ScPd$_{5}$Al$_{4}$ in P4/mmm, no. 123, Lu substituting for Sc (Lu$_\text{Sc}$), substituted fraction x = 1/4 / MACE-MPA-0 (machine-learned potential) / ΔE$_{sub}$ -0.1 eV
theta-Al2O3 in C2/m, (100) surface, 22.9 Å film / rigid-ion Morse (force field) / surface formation energy 1.7 J m-2; vs measured: Al2O3 (phase not stated): mean surface energy = 0.905 J/m² (face)
Cu9ZnGa2 in P4/mmm, neutral Zn vacancy, 48-atom cell, from the pure elements / LDA (remark: doubtful: it includes the strain energy of another functional's geometry) / E$_{form}$ 1.7 eV
In$_{5}$Ga$_{2}$P$_{5}$As$_{2}$ in Imm2, no. 44, Sb substituting for As (Sb$_\text{As}$) (next to 4 In), substituted fraction x = 1/4 / PBEsol / theoretical energy gap between occupied and unoccupied states 0.153 eV
Cs$_{2}$CuAuI$_{6}$(100) slab in I4/mmm, no. 139, slab thickness = 8.1 Å / r²SCAN+D4 (remark: doubtful: it includes the strain energy of another functional's geometry) / surface formation energy 0.1 J m-2
RuNiCu$_{9}$Al in P3m1, no. 156, neutral Cu vacancy (V$_\text{Cu}$) (next to 3 Al, 10 Cu and 1 Ru), 36-atom simulation cell, with respect to the elemental phases / HSE06 (remark: doubtful: it includes the strain energy of another functional's geometry) / E$_{form}$ 0.7 eV
Cu$_{2}$O(100) slab in Cmcm, no. 63, slab thickness = 3.7 Å / HSE06 / conduction band minimum below the vacuum level 3.5 eV; vs measured: Cu2O (cuprite, Pn-3m): electron affinity = 3.2 eV
L12 Fe$_{3}$Pt, Hf substituting for Fe (Hf$_\text{Fe}$), substituted fraction x = 1/24 / mBEEF (remark: doubtful: the cells may differ in a second way, such as a distortion that only some of them made, so their differences needn't come from the stated change) / density of states within about 0.4 eV of the Fermi energy 0.737 states/eV per atom / spin polarisation in the vicinity of the Fermi level -69.46 % / cell spin magnetic moment 69.89 μ_B / highest spin moment of any atom 3.238 μ_B
MnCo$_{4}$Ni$_{4}$(100) slab in I4/mmm, no. 139, slab thickness = 11.1 Å / MEAM (force field) / surface formation energy 1.9 J m-2
H$_{6}$CoN$_{2}$Cl$_{2}$ in Imma, no. 74 / WC / theoretical largest energy gap near the Fermi level 0.353 eV / theoretical energy gap between occupied and unoccupied states 0.353 eV
Ni$_{8}$Cu in I4/mmm, no. 139 / PBEsol / V/N 10 A^3/atom
Mo in Pm-3n, (001) surface, 5.6 Å film / HSE06 / work function φ 4.1 eV; vs measured: Mo (Im-3m): work function = 4.4 eV (single crystal, (001) face)
TaW$_{3}$S$_{6}$Se$_{2}$ in Pmm2, no. 25, As substituting for Se (As$_\text{Se}$), substituted fraction x = 1/4 / HSE06+D3(BJ) / density of states within about 0.4 eV of the Fermi energy 0.169 states/eV per atom
ordered Mg$_{0.4}$Cd$_{0.6}$S$_{0.2}$Te$_{0.8}$ in R3m, no. 160 / HSE06 / a-axis lattice constant 4.503 Å / lattice parameter c 55.39 Å / D$_{calc}$ 4.753 g/cm³ / ⟨d$_{NN}$⟩ 2.729 Å / minimum interatomic distance 2.548 Å
Sc$_{3}$In$_{2}$Se$_{6}$(010) slab in C2/m, no. 12, slab thickness = 5.8 Å / r2SCAN / density of states within about 0.2 eV of the Fermi energy 0.763 states/eV per atom
YScAgCu in P4mm, no. 99, Li substituting for Cu (Li$_\text{Cu}$), substituted fraction x = 1/8 / r2SCAN / a-axis lattice constant 3.424 Å / lattice parameter c 6.978 Å / ⟨d⟩ from the doped site to its 13 NNs 3.112 Å / per-atom volume change ΔV/V$_{0}$ 0.961 %
Rh2ZnGe in Fm-3m, (110) surface, 6.3 Å film / optB88-vdW (remark: doubtful: it includes the strain energy of another functional's geometry) / surface formation energy 1.2 J m-2
Ta$_{2}$Nb$_{9}$(001) slab in C2/m, no. 12, slab thickness = 18.6 Å / HSEsol (remark: doubtful: it includes the strain energy of another functional's geometry) / surface formation energy 2.9 J m-2
Mg$_{3}$Ir$_{2}$PdIn$_{3}$, thin (10$\bar{1}$0)-oriented layer, slab thickness of about 13 Å, indexed in the ordered cell, In atoms nearest the surface replaced with Ga / r2SCAN / work function φ 4.1 eV
TiRu3Al2 in Cmmm / PBEsol / elastic-constant Debye temperature T$_{D}$ 499.2 K
Ag$_{2}$In$_{3}$ in P4/mbm, no. 127 / PBEsol / formation energy per atom 0.0 eV/atom
ordered K$_{0.5}$Na$_{0.5}$SrBr$_{3}$ in R3, no. 146 / LDA / formation energy per atom -2.2 eV/atom
RhCuAl$_{2}$ in Fm$\bar{3}$m, no. 225, Si substituting for Al (Si$_\text{Al}$), substituted fraction x = 1/16 / MS-B86bl / density of states within about 0.4 eV of the Fermi energy 0.357 states/eV per atom
FeSnPb in Ima2, no. 46 / PBEsol (remark: doubtful) / excess enthalpy over a mechanical mixture of I4/mcm FeSn$_{2}$ and I4/mcm FePb$_{2}$ 34.62 meV per atom